Task: estimate the GGA-PBEsol result for cubic ScNa3F6 (Fm-3m).
Answer: cell volume per atom 14.4 Å³ per atom
Experimentally, ScNa3F6 (P21/c) has a volume of 13.20 Å³/atom (diffraction).

Q: What does SevenNet-l3i5 (machine-learned potential) give for tetragonal ZrHfSi2O8 (I-4m2) (biaxially strained by +3% in the (001) plane)?
A: The cell volume per atom is 11.6 Å³ per atom.

Task: estimate the non-SCC DFTB (tight binding) result for orthorhombic SiO2 (Ima2).
Answer: cell volume per atom 16.8 Å³ per atom
Experiment gives SiO2 (P3121) a volume of 12.58 Å³/atom (diffraction).

Task: estimate the GGA-PBEsol result for tetragonal AlCu2Ag2 (I4mm) (biaxially strained by -0.8% in the (001) plane).
Answer: cell volume per atom 14.1 Å³ per atom

Q: What does MACE-MPA-0+D3(BJ) (machine-learned potential) give for diopside (MgCaSi2O6) (biaxially strained by +2% in the (001) plane)?
A: The cell volume per atom is 11.5 Å³ per atom.
In experiments on unstrained MgCaSi2O6 (C2/c), the volume is 10.96 Å³/atom (297 K, diffraction).

Task: estimate the DFT-LDA result for trigonal CuNa2ClBr2 (P3m1).
Answer: cell volume per atom 20.7 Å³ per atom

Q: What does GGA-PBEsol give for CuBr-V?
A: The cell volume per atom is 19.4 Å³ per atom.
Experimentally, CuBr (F-43m) has a volume of 23.03 Å³/atom (diffraction).

Q: What does PET-OMat-S (machine-learned potential) give for orthorhombic LiNiY2Mg (Cmmm)?
A: The cell volume per atom is 23.1 Å³ per atom.